| Crystal | Space group | Case | measured | Functional | Theoretical bandgap [eV] |
|---|---|---|---|---|---|
| Ti | - | (0001)-oriented film, ~12 Å thick, outermost Ti replaced by Ta | - | WC | 0.00 |
| MoGeSi | P21/m | (010) surface, 3.4 Å film | - | GGA-PBE | 0.00 |
| ordered Sc0.5Al0.25In0.25N | Pmmm, No. 47 | - | - | GW (G0W0@PBEsol) | 1.92 |
| Sr | - | (311)-oriented film, ~8 Å thick, outermost Sr replaced by Pb | - | GGA-PBEsol | 0.00 |
| perovskite YScO3 | - | - | YScO3 (phase not stated): band gap 5.8 eV (film, co-sputtered on Ge) | HSEsol | 6.31 |
| CdBiO2Br | P2_1/m, No. 11 | - | CdBiO2Br (alloy, I4/mmm): band gap 2.76 eV (nanostructure, diffuse reflectance) | HSE06@PBE | 3.52 |
| B4PN3 | - | sheet | - | GGA-PBE | 2.82 |
| PdSn4 | Ccce | (001) surface, 9.8 Å film | - | GGA-PBE | 0.00 |